Task: estimate the PBE+D3(BJ) result for trigonal Al$_{2}$B$_{4}$N$_{5}$P (P3m1, No. 156).
Answer: volume per atom 10.3 Å^3/atom

Q: What does PBE+D3 give for trigonal In$_{4}$Te$_{2}$SeS (P3m1, No. 156)?
A: The volume per atom is 32.6 Å^3/atom.

Q: What does PBEsol give for RbMnTe2 (I-4m2)?
A: The volume per atom is 33.1 Å^3/atom.

Task: estimate the MACE-MPA-0+D3(BJ) (machine-learned potential) result for LiNbO3 (Pna21) (+2.4% biaxial strain in the (001) plane).
Answer: volume per atom 11.2 Å^3/atom
When unstrained LiNbO3 (R3c) is measured, the volume is 10.62 Å³/atom (300 K, diffraction).

Q: What does PBE+D3(BJ) give for trigonal Ta$_{2}$WMoSe$_{8}$ (P3m1, No. 156)?
A: The volume per atom is 20.5 Å^3/atom.

Task: estimate the PET-MAD-S 1.6 (machine-learned potential) result for tetragonal PtCd$_{3}$Se$_{3}$Te (P4/mmm, No. 123).
Answer: volume per atom 22.8 Å^3/atom

Q: What does GFN1-xTB (tight binding) give for InGa2P3 (P3m1)?
A: The volume per atom is 23.4 Å^3/atom.

Q: What does r²SCAN give for monoclinic HfGeN$_{2}$ (C2/m, No. 12)?
A: The volume per atom is 12.7 Å^3/atom.

Q: What does PW91 give for hexagonal ScV$_{2}$N$_{2}$Br (P$\bar{6}$m2, No. 187)?
A: The volume per atom is 13.2 Å^3/atom.

Task: estimate the r²SCAN+D3(BJ) result for orthorhombic VOCl (Pmmn, No. 59).
Answer: volume per atom 16.3 Å^3/atom
Measurements on it find a volume of 16.44 Å³/atom (diffraction).

Q: What does PBE+D3 give for trigonal Ag$_{2}$PbAsI (P3m1, No. 156) (-0.75% equibiaxial strain in (0001))?
A: The volume per atom is 27.7 Å^3/atom.

Task: estimate the PET-OMAD-S (machine-learned potential) result for trigonal GeSiC (P3m1, No. 156).
Answer: volume per atom 13.8 Å^3/atom

Task: estimate the TPSS result for hexagonal Y$_{3}$Ni$_{13}$B$_{2}$ (P6/mmm, No. 191).
Answer: volume per atom 12.5 Å^3/atom

Q: What does PET-OMat-S (machine-learned potential) give for cubic CuMg (Pm$\bar{3}$m, No. 221)?
A: The volume per atom is 15.5 Å^3/atom.

Q: What does PBEsol give for cubic VGe$_{3}$ (Pm$\bar{3}$n, No. 223) (uniaxially strained by +1.6% along [111])?
A: The volume per atom is 15.7 Å^3/atom.

Q: What does MACE-MPA-0 (machine-learned potential) give for MgCd2ZnO4 (Cm) (-1.5% uniaxial strain along [100])?
A: The volume per atom is 14.5 Å^3/atom.

Task: estimate the LDA result for tetragonal InSi$_{2}$VO$_{8}$ (I$\bar{4}$m2, No. 119).
Answer: volume per atom 9.9 Å^3/atom

Task: estimate the PBE+D3 result for trigonal Sn$_{2}$S$_{2}$SeTe (P3m1, No. 156) (-1% equibiaxial strain in (0001)).
Answer: volume per atom 26.1 Å^3/atom

Q: What does PBEsol give for rhombohedral HfTaC$_{2}$ (R$\bar{3}$m, No. 166)?
A: The volume per atom is 11.5 Å^3/atom.

Q: What does PET-MAD-S 1.6+D3(BJ) (machine-learned potential) give for MgZnAsI (P3m1)?
A: The volume per atom is 28.5 Å^3/atom.

Q: What does r²SCAN+rVV10 give for Mg4Te3S (Cm)?
A: The volume per atom is 30.3 Å^3/atom.

Q: What does PBEsol+SOC give for diamond cubic Si (Fd$\bar{3}$m, No. 227)?
A: The volume per atom is 20.1 Å^3/atom.
Experiment gives it a volume of 20.02 Å³/atom (diffraction).

Task: estimate the r²SCAN result for 2H-SiC (P6$_{3}$mc, No. 186) (+2% equibiaxial strain in (0001)).
Answer: volume per atom 10.8 Å^3/atom
Measurements on unstrained SiC (P63mc) find a volume of 10.34 Å³/atom (diffraction).

Task: estimate the PET-OMAD-S (machine-learned potential) result for In3AlGa2N6 (P31m).
Answer: volume per atom 13.3 Å^3/atom